Computed values

compound	symmetry	case	method	remark	volume [Å³/atom]	experimental value
antiperovskite SnSr3O	Pm-3m	+1.6% [001] uniaxial strain	GGA-PBEsol	-	27	-
intermetallic Zr2NbCo2	Immm	(001) biaxial strain, ε = +3.6%	GGA-PBEsol	-	17	-
stannite Cu2HgSiTe4	I-42m	-	GGA-PBEsol	-	27	-
intermetallic BaPt2Au3	Cmmm	-	WC	-	21	-
intermetallic SrMgAu2In2	P-3m1	-	r²SCAN	-	24	-
GeAsSe	Pnna	-3% biaxial strain in the (001) plane	r²SCAN+D3(BJ)	-	25	unstrained GeAsSe (Pnna): volume = 24.94 Å³/atom (diffraction)
Zn2SnSiSbP3	P1	-	HSE	-	23	-
lithium niobium oxide LiNbO2	R3m	-	r²SCAN	-	10	LiNbO2 (P63/mmc): volume = 9.66 Å³/atom (diffraction)
ordered Zn0.5Cd0.5Se	Cm	-	Stillinger-Weber (force field)	-	25	-
In7N3Sb4	R3	pressurized to 4 GPa	r²SCAN	-	23	-
CdZn3SSeTe2	Cm	-	HSE	-	26	-
potassium copper selenide KCuSe	P6_3/mmc	-	HSE12	-	25	volume = 24.06 Å³/atom (diffraction)
Ti4Ta3VMn2	Amm2	-	HSE12s	doubtful: it relaxed to a cell whose proportions differ from the given one's by over 8%	16	-
Zn2Ca2SrBaTe6	Amm2	-	r²SCAN	-	33	-
intermetallic Ta2Cu	I4/mcm	-	MS-PBEl	-	16	-
intermetallic BaPdInAl	R3m	-	r²SCAN	-	27	-